Simulation summary

Zr8Fe3Pt (C222), +1.2% shear strain between [001] and [010]
functional: OFR2
mean density of states in a window of roughly ±0.4 eV centred on EF: 1.062 states/eV per atom

CoAg2PdIn2 (P3m1, no. 156)
functional: r²SCAN
magnetic moment: 0.31 μ_B/atom

CdZn3SnO6 (R3m, no. 160)
functional: SevenNet-0 (machine-learned potential)
VRH shear modulus G: 31.65 GPa
E_Hill: 87.76 GPa
stiffness matrix element C11: 177.1 GPa
stiffness matrix element C12: 120.0 GPa
stiffness matrix element C13: 96.43 GPa
stiffness matrix element C33: 180.0 GPa

Ni3Pd6Sn2Bi (P3m1, no. 156)
functional: r²SCAN
theoretical density: 11.31 g/cm^3
⟨dNN⟩: 2.621 Å
a: 4.422 Å
c-axis lattice parameter: 10.94 Å
d_avg (Pd site to first-shell neighbours): 2.831 Å

C4MnNSe5 (C2/c)
functional: rVV10
heat of formation: 0.83 eV atom⁻¹

hexagonal tungsten mononitride (P-6m2, no. 187), +4.5% strain applied along the [0001] axis
functional: TPSS
mean density of states in a window of roughly ±0.2 eV centred on EF: 0.546 states/eV per atom
mean magnitude of the group velocity on the Fermi surface: 6.940 10⁵ m/s

rock-salt potassium fluoride
functional: CHGNet 0.3.0 (machine-learned potential)
average volume per atom: 20.5 Å³ per atom
measured: volume 19.11 Å³/atom (diffraction)

Rb2HgRuF6 (Fm-3m, no. 225)
functional: PBEsol
heat of formation: -1.96 eV atom⁻¹

V4Mo3Co (P4/mmm)
functional: SCAN+rVV10
589 nm reflectivity: 60.93 %
real refractive index (589 nm): 3.715
extinction coefficient k at 589 nm: 3.975
real refractive index (193 nm): 0.851
extinction coefficient k at 193 nm: 2.804

Mn2PdNi3 (P2/m, no. 10)
functional: r²SCAN
mean density of states in a window of roughly ±0.2 eV centred on EF: 0.513 states/eV per atom
degree of spin polarisation around EF: -47.85 %
maximum site-projected spin moment: 3.713 μB

HfTiZr2O2 (Pm), Pm order with 46% unlike pairs
functional: EV93
mean density of states in a window of roughly ±0.4 eV centred on EF: 0.358 states/eV per atom

TlAuS2 (Cmcm)
functional: r²SCAN
heat of formation: -0.22 eV atom⁻¹

Rb2ZrClBr5 (I4mm, no. 107)
functional: r2SCAN0
theoretical lowest direct bandgap: 4.965 eV
median optical transition energy E_med: 10.42 eV

C26H26Br2N2S3 (P-1, no. 2)
functional: PET-MAD-S 1.6+D3(BJ) (machine-learned potential)
average volume per atom: 10.8 Å³ per atom
measured: volume 11.26 Å³/atom (298 K, diffraction)

Sn4S5Te3 (P3m1), -1% uniaxial strain along [1-100]
functional: rev-vdW-DF2
mean density of states in a window of roughly ±0.4 eV centred on EF: 0.366 states/eV per atom
energy relative to the unstrained structure: 0.508 meV/atom
uniaxial tensile stress (negative in compression): -0.568 GPa

ScGa2YN4 (Pmm2)
functional: PBEsol
average electron effective mass: 0.26 m_e